Calculated properties

hexagonal Ru₃Rh [P6̄m2] | r2SCAN | density of states N(E) averaged over approximately EF ± 0.2 eV: 0.796 states/eV per atom | Fermi-surface average of vF: 5.676 10⁵ m/s | Drude plasma energy ħω_p averaged over directions: 7.516 eV | in-plane Drude plasma frequency: 8.076 eV | Drude plasma energy ħω_p along the c axis: 6.246 eV | orientationally averaged ρλ figure of merit: 5.531 10⁻¹⁶ Ω m²
lime (CaO), biaxial ε∥ = +2.4%, (001) plane | PBEsol (remark: without LO-TO splitting) | highest optical phonon frequency at Γ: 311 1/cm [experiment: unstrained CaO (Fm-3m): highest zone-centre phonon = 295 cm⁻¹ (infrared dielectric response)]
zinc-blende AlP [F4̄3m], under uniaxial strain of +2% in the [111] direction | PET-OMAD-S (machine-learned potential) | strain energy: 3.494 meV atom⁻¹ | uniaxial tensile stress (negative in compression): 2.738 GPa
trigonal SrGaGeH [P3m1] | LDA | calculated energy gap: 0.32 eV
sphalerite-type CdTe | PBEsol on HSE06 bands+SOC | 300 K electron mobility averaged over x, y and z: 1287 cm²/(V s) | directionally averaged electron mobility in the plane of the applied strain at T = 300 K: 1287 cm²/(V s) | 300 K electron mobility, perpendicular to the plane of strain: 1287 cm²/(V s) | hole mobility at 300 K averaged over x, y and z: 101.7 cm²/(V s) | mean mobility of holes parallel to the strained plane at 300 K: 101.7 cm²/(V s) | μp normal to the strained plane at 300 K: 101.7 cm²/(V s) [experiment: electron mobility = 1000 cm²/(V s) (298 K), hole mobility = 100 cm²/(V s) (zinc blende, approximate)]
hexagonal AlCu [P6₃/mmc] | EAM (force field) (remark: doubtful: it relaxed to a cell whose proportions differ from the given one's by over 8%) | average volume per atom: 14.4 Å³ per atom [experiment: AlCu (C2/m): volume = 14.03 Å³/atom (diffraction)]
cubic AlB₃N₄ [P4̄3m] | PBEsol | CBM effective mass: 0.40 m_e
trigonal InAuPdSn [P3m1] | PET-MAD-S 1.6 (machine-learned potential) | lowest optical phonon frequency at Γ (imaginary shown as negative): 79.48 1/cm